Calculated properties

In4Sb3N (P-43m)
functional: HSE06
calculated band gap: 0.00 eV

LiCo2P2 (I4/mmm)
functional: HSE06
bulk modulus: 162 GPa

CsRbSnBrCl3I2 (C2)
functional: LAK
remark: doubtful: it includes the strain energy of another functional's geometry
energy of mixing from Cs2SnBrCl3I2 and Rb2SnBrCl3I2 in the Fmm2 structure: -1.493 meV/atom

SnPtS2Te2 (P2/m), -3.6% uniaxial strain along [100]
functional: HSE06+D3(BJ)
calculated band gap: 0.00 eV

In3Al3Sb2As4 (P3m1), -3% biaxial strain in the (11-20) plane, other dimensions held
functional: DSH
calculated band gap: 1.24 eV

La2Ge2Te (R-3m)
functional: LDA
energy of formation: -1.12 eV/atom

TaWCo6 (P4/mmm)
functional: EAM (force field)
lowest optical phonon at the zone centre (negative if imaginary): 115.0 cm⁻¹

CdAl2SeTe3 (P1)
functional: MACE-MPA-0 (machine-learned potential)
lowest optical phonon at the zone centre (negative if imaginary): 51.75 cm⁻¹

ordered Ga0.75Al0.25N (Pm)
functional: HSE06
density: 5.454 g/cm³
mean distance to the nearest neighbour: 1.916 Å
lattice constant a: 5.132 Å
lattice constant b: 3.164 Å
lattice constant c: 5.478 Å
β of the conventional cell: 90.03 °

Eu4Sb2O (I4/mmm)
functional: PBEsol
remark: doubtful
density of states within about 0.2 eV of the Fermi level: 0.993 states/eV per atom

Na2ThP2 (P-3m1), +4.5% uniaxial strain along [0001], other dimensions held
functional: PBEsol
energy relative to the unstrained cell: 7.555 meV/atom
uniaxial stress, positive in tension: 1.989 GPa

RbCuO2 (Cmcm)
functional: PBEsol
energy of formation: -1.03 eV/atom

NaCl-type gallium telluride
functional: optB88-vdW
remark: without LO-TO splitting
top optical phonon: 72 cm-1
observed: GaTe (C2/m): highest zone-centre phonon 284 cm⁻¹ (Raman scattering)

MgZr2C (R3m)
functional: HSEsol
calculated band gap: 0.00 eV

Sr2Ca3Bi2O2 (P-4m2)
functional: r2SCAN0
volume: 26.0 Å³/atom

AlSnSbTe4 (R3m), on the lattice of ScSnSbTe4
functional: optB88-vdW
remark: doubtful: the gap is so narrow that the bands may be crossed or inverted
calculated smallest direct gap: 0.527 eV

AlGaO2Cl2 (Pmm2)
functional: LDA
lowest optical phonon at the zone centre (negative if imaginary): 111.2 cm⁻¹

Ba2Sb2S5 (P21/c)
functional: r2SCAN
mean distance from the S site to its first shell of neighbours: 2.531 Å

RbH (rubidium hydride) (P63/mmc), on the lattice of CsH
functional: r2SCAN
mean distance to the nearest neighbour: 3.162 Å
mean distance from the Rb site to its 6 nearest neighbours: 3.162 Å

K2PdS2 (Cmc21)
functional: r2SCAN
mean electron mass: 0.80 m_e

Cu4TiTe4 (I-42m), at 2 GPa
functional: r2SCAN
remark: without LO-TO splitting
top optical phonon: 289 cm-1

ScAuF4 (P4/mmm)
functional: PBEsol
remark: doubtful: the cell is unstable against strain in DFT
elastic constant C11: 145.8 GPa
elastic constant C12: 101.9 GPa
elastic constant C13: 60.85 GPa
elastic constant C33: 178.9 GPa
elastic constant C44: -79.35 GPa

stannite-type Cu2HgSnTe4
functional: r2SCAN
volume: 30.3 Å³/atom

Na2InNbO4 (I-42m)
functional: r2SCAN
hole mass (harmonic mean over directions): 1.850 m_e

MoNi2 (Cmcm)
functional: SevenNet-l3i5 (machine-learned potential)
shear modulus (Hill average): 53.38 GPa
Young's modulus (Hill average): 149.2 GPa
Poisson's ratio (Hill average): 0.397
longitudinal speed of sound in a polycrystal: 5.741 km/s
transverse speed of sound in a polycrystal: 2.372 km/s
elastic Debye temperature: 344.8 K

Ga2SSe2 (Cm)
functional: SevenNet-0 (machine-learned potential)
energy of formation: -0.61 eV/atom

CoNi2Cu (P4/mmm)
functional: SevenNet-0 (machine-learned potential)
bulk modulus: 181 GPa

Ni2In2Sb (P-3m1)
functional: PBEsol
density of states within about 0.2 eV of the Fermi level: 0.555 states/eV per atom
shear modulus (Hill average): 27.08 GPa
Young's modulus (Hill average): 74.74 GPa
elastic constant C11: 133.2 GPa
elastic constant C12: 95.01 GPa
elastic constant C13: 79.55 GPa

ReFeB2 (Amm2)
functional: TM
net moment: 0.41 μB/atom

Ni2AgSn (P63/mmc)
functional: PET-OMat-S (machine-learned potential)
energy of formation: 0.00 eV/atom

Ta3CuAl2 (P2/m)
functional: HSE06
density of states within about 0.2 eV of the Fermi level: 0.390 states/eV per atom

Ba4Pd3PtTe4 (C2)
functional: HSE06
mean electron mass: 0.16 m_e